Calculated properties

[HSE06 hybrid DFT] NiAlNO in P4/nmm (remark: doubtful: it includes the strain energy of another functional's geometry): E_f = -1.18 eV/atom
[rVV10] monoclinic MgGe2I6 in C2/m, free-standing 2D crystal, 1-layer slab: cleaving energy = 0.27 J m-2
[rVV10] rhombohedral BN, neutral B on the N site, supercell size: 64 atoms: theoretical widest DOS gap near the Fermi level EF = 2.115 eV, theoretical HOMO-LUMO gap = 1.211 eV; vs experiment: undoped BN (3-layer polytype, R3m): optical gap = 5.95 eV (8 K, micro-photoluminescence)
[DFT (PBEsol)] Pd3Au3Ga2 in P-62m: DOS near EF (about ±0.2 eV) = 0.417 states/eV per atom
[SCAN+rVV10] rhombohedral SnSi8C in R3m, (11-20)-oriented surface, d_slab = 7.5 Å: vacuum work function = 5.12 eV
[r2SCAN+D3(BJ)-ATM] rhombohedral InTeS2 in R-3m, (11-20)-oriented surface, d_slab = 5.7 Å: E_surf = 0.50 J m-2
[HSE06 hybrid DFT] trigonal Cd3Zn3S4Te2 in P3m1, neutral Te vacancy (site 2 of 2), supercell size: 36 atoms: theoretical widest DOS gap near the Fermi level EF = 1.348 eV, theoretical HOMO-LUMO gap = 1.348 eV
[DFT (PBEsol)] Zr8C3N2 in C2/m, P substituting for C (site 2 of 2), 1 in 6: DOS near EF (about ±0.4 eV) = 0.444 states/eV per atom